CsLi3MgTe3 (space group Cmme, no. 67), antimony dopant on a tellurium site
functional: the study of a defect (r²SCAN+rVV10, against HSE06's band edges)
energy of formation of the defect with the Fermi energy at the gap centre, in the growth limit that favours it: 0.17 eV

Se3SnSr2 (space group P-3m1, no. 164)
functional: the study of doping limits (r²SCAN, against HSE06's band edges)
p-type doping limit relative to the valence band maximum: 0.22 eV
CBM energy minus n-type Fermi-level pinning energy: 0.69 eV
max(n-type doping limit below CBM, p-type doping limit above VBM): 0.69 eV

FeGa4(111) surface (space group P4/mmm, no. 123)
functional: DFT (r2SCAN)
specific surface energy: 0.83 J m⁻²

AlFe6Si (space group Fm-3m, no. 225), hydrogen interstitial defect
functional: DFT (r2SCAN)
interstitial hydrogen binding energy: -0.04 eV
ΔV on adding one H atom: 2.7 Å3
change in total cell magnetisation on addition of one hydrogen atom: 0.34 μ_B
drop in the cell's total magnetization with one H atom added: -0.34 μ_B

ZrIrSi (space group Pnma)
functional: DFT (r2SCAN)
density ρ: 10.75 g/cm³
decomposition energy ΔE_d (compound minus competing phases): -117 meV per atom
cohesive energy (E_coh): 7.03 eV atom⁻¹
density of states at the Fermi level: 0.57 per eV per atom

Ni25Ta4(100) surface (space group I-43m, no. 217)
functional: RPBE
RPBE adsorption energy of H: -0.58 eV

Cu3O4V (space group Pnnm, no. 58)
functional: r²SCAN+U
K_0: 138 GPa

Nb11RuSi24 (space group C222)
functional: DFT (PBEsol)
shear modulus G: 146 GPa
E-modulus: 348 GPa

GeIn2Te6 (space group C2/c, no. 15)
functional: r²SCAN+rVV10
K_0: 16 GPa

BeK2S4Si (space group C2/c, no. 15)
functional: DFT (r2SCAN)
density ρ: 2.24 g/cm³
decomposition energy ΔE_d (compound minus competing phases): 26 meV per atom
cohesive energy (E_coh): 4.01 eV atom⁻¹

BiClO2Sr(107) surface (space group I4mm, no. 107)
functional: r²SCAN+rVV10
specific surface energy: 0.54 J m⁻²

As2PbSrZn (space group R-3m, no. 166)
functional: hybrid DFT (HSE06)
calculated smallest direct band-gap energy E_g,dir: 0.40 eV

K2O3Zr (space group C2/m, no. 12)
functional: DFT (r2SCAN)
volume per atom: 15.4 Å³ per atom
lab value: K2O3Zr (Pnma): volume 18.20 Å³/atom (diffraction)

Ge3MgO9Th (space group R-3, no. 148)
functional: DFT (r2SCAN)
shear modulus G: 88 GPa
E-modulus: 229 GPa

B8Ca23HgO24Sb8 (space group P3, no. 143)
functional: r²SCANh
formation energy: -2.57 eV atom⁻¹

Ca6F16GdNa (space group P-6m2, no. 187)
functional: r²SCAN0
formation energy: -4.07 eV atom⁻¹